Computed values

According to PBE, intermetallic Li₃Ga in Fm3̄m, No. 225 has a volume per atom of 16.2 Å^3/atom.

According to PET-OMAD-S (machine-learned potential), Y₃Al₂BN₆ in P3m1, No. 156 has a volume per atom of 13.4 Å^3/atom.

At the MACE-MPA-0 (machine-learned potential) level, TiTaCo3Al3 in Pmm2 (at 1.5 GPa) shows a volume per atom of 13.5 Å^3/atom.

According to PET-OMAD-S (machine-learned potential), magnesium zinc oxide (MgZnO₂) in P3m1, No. 156 (-0.75% biaxial strain in the (0001) plane) has a volume per atom of 11.8 Å^3/atom.

At the PBEsol level, indium gallium nitride (InGa₃N₄) in P3m1, No. 156 (-1% uniaxial strain along [0001]) shows a volume per atom of 12.3 Å^3/atom.

At the PBEsol level, magnesium cobalt phosphide (Mg₅Co₉P₇) in P6̄, No. 174 (-2% uniaxial strain along [0001]) shows a volume per atom of 12.1 Å^3/atom.

As measured, unstrained LaB6 (Pm-3m) has a volume of 10.26 Å³/atom (diffraction). According to r2SCAN, lanthanum boride (LaB₆) in Pm3̄m, No. 221 (-3% biaxial strain in the (111) plane) has a volume per atom of 9.9 Å^3/atom.

At the PBEsol level, gallium indium antimonide (Ga₃In₂Sb₅) in R3m, No. 160 shows a volume per atom of 31.0 Å^3/atom.

Experiment gives unstrained V3Si (Pm-3n) a volume of 13.15 Å³/atom (diffraction). At the MACE-MPA-0 (machine-learned potential) level, A15 V₃Si (-2% biaxial strain in the (001) plane) shows a volume per atom of 12.4 Å^3/atom.

According to MACE-MPA-0 (machine-learned potential), tungsten ruthenium iridium oxide (WRuIr₂O₈) in Cmmm, No. 65 has a volume per atom of 11.3 Å^3/atom.

At the GFN1-xTB (tight binding) level, Pb₄SSe₂Te in Pmm2, No. 25 shows a volume per atom of 27.3 Å^3/atom.

According to MACE-MPA-0 (machine-learned potential), TiSi2O6 in C2 (-1% uniaxial strain along [010]) has a volume per atom of 15.1 Å^3/atom.